We ran GGA-PBEsol on LiPbCoH6 [P3m1] and found that its volume is 9.4 A^3/atom.
We ran GGA-PBEsol on delafossite LaCuO2 [R-3m] and found that its volume is 17.7 A^3/atom. Experiment gives it a volume of 18.10 Å³/atom (diffraction).
When C10H18Br2N4S2Sn [P-1] (at 0.5 GPa) is calculated with r2SCAN+D3(BJ), the volume is 10.7 A^3/atom. Experiment gives C10H18Br2N4S2Sn (P-1) at ambient pressure a volume of 11.75 Å³/atom (293 K, diffraction).
When ordered SbScSe1.5Te1.5 [R3m] (under biaxial strain of -0.5% in the (0001) plane) is calculated with HSE06+D3, the volume is 27.4 A^3/atom.